DFT results

a photodiode's simulation (drift-diffusion, with HSE06's gap and carriers and r2SCAN+rVV10's spectrum) gives Cd₄SnGe₂SiAs₈ (space group #1) a photodiode 3 dB bandwidth of 95.54 GHz, an efficiency-bandwidth product of 92.03 GHz, a photodiode saturation current density of 33809.6 A/cm² and a QE at 850 nm of 96 %.
HSE06 gives BeGe₄O₉ (space group #12) a theoretical band-gap energy of 4.3 eV.
When NH4F (P63mc) is measured, the volume is 10.17 Å³/atom (diffraction). optB86b-vdW gives wurtzite ammonium fluoride an average volume per atom of 10 Å^3/atom.
When SiAs2 (Pbam) is measured, the density is 4.3 g/cm³. r²SCAN predicts that orthorhombic SiAs2 (space group Pbam) has a crystal density of 3.98 g/cm^3, a signed distance to the hull of all other phases (positive above) of -30 meV/atom and a cohesive energy of 3.58 eV atom⁻¹.